DFT results

Calculations on Ni3Ag3Sn2 (P4mm, #99) (at p = 10 GPa) with PET-OMat-S (machine-learned potential) yield a volume of 14.9 Å^3/atom. Calculations on ZrSiC2 (P3m1, #156) (ordered, space group P3m1, 38% unlike pairs) with DFT-PBEsol yield a volume of 13.2 Å^3/atom. Calculations on ordered In0.5Ga0.5N (P63mc, #186) (at p = 2 GPa) with GFN1-xTB (tight binding) yield a volume of 13.7 Å^3/atom. With PBEsol+U, we obtain for NaCrSe2 (R-3m, #166) (under uniaxial strain of +1.5% in the [1-100] direction) a volume of 20.9 Å^3/atom. As measured, unstrained NaCrSe2 (R-3m) has a volume of 20.34 Å³/atom (4 K, diffraction). Calculations on BaAl4 (I4/mmm, #139) (at p = 4 GPa) with PBE+D3(BJ) yield a volume of 21.5 Å^3/atom. Calculations on WSSe (P-6m2, #187) with DFT (LDA) yield a volume of 18.3 Å^3/atom. With DFT-PBE, we obtain for ordered MgCl1.5Br0.5 (P-6m2, #187) a volume of 27.6 Å^3/atom. Calculations on Pb3HfSn2S9 (Cmmm, #65) with DFT-r2SCAN yield a volume of 25.2 Å^3/atom. With PET-OMat-S (machine-learned potential), we obtain for ZrSnTe4 (P-4m2, #115) a volume of 32.5 Å^3/atom. Calculations on ordered Mg0.5Cd0.25Zn0.25O (Pm, #6) (under biaxial strain of -0.8% in the (001) plane) with MACE-MPA-0 (machine-learned potential) yield a volume of 13.2 Å^3/atom. With MACE-MPA-0 (machine-learned potential), we obtain for Cs4ZnPAs (R3m, #160) a volume of 44.9 Å^3/atom. Calculations on ordered Mg0.4Zn0.6O (R3m, #160) (under biaxial strain of -0.75% in the (11-20) plane) with DFT-PBEsol yield a volume of 11.8 Å^3/atom. With PW91, we obtain for Cd4SeTe3 (Cm) (+2.4% biaxial strain in the (100) plane) a volume of 35.6 Å^3/atom. With DFT-r2SCAN, we obtain for Ge2ZnO3 (C2/m, #12) a volume of 13.6 Å^3/atom. Calculations on ferroelectric LiTaO3 (under uniaxial strain of +1.6% in the [0001] direction) with DFT-PBE yield a volume of 10.9 Å^3/atom. In experiments on unstrained LiTaO3 (R3c), the volume is 10.56 Å³/atom (diffraction). With PET-MAD-S 1.6+D3(BJ) (machine-learned potential), we obtain for PbF2 (Fm-3m, #225) (at p = 2.5 GPa) a volume of 16.7 Å^3/atom. As measured, PbF2 (Fm-3m) at ambient pressure has a volume of 17.46 Å³/atom (diffraction).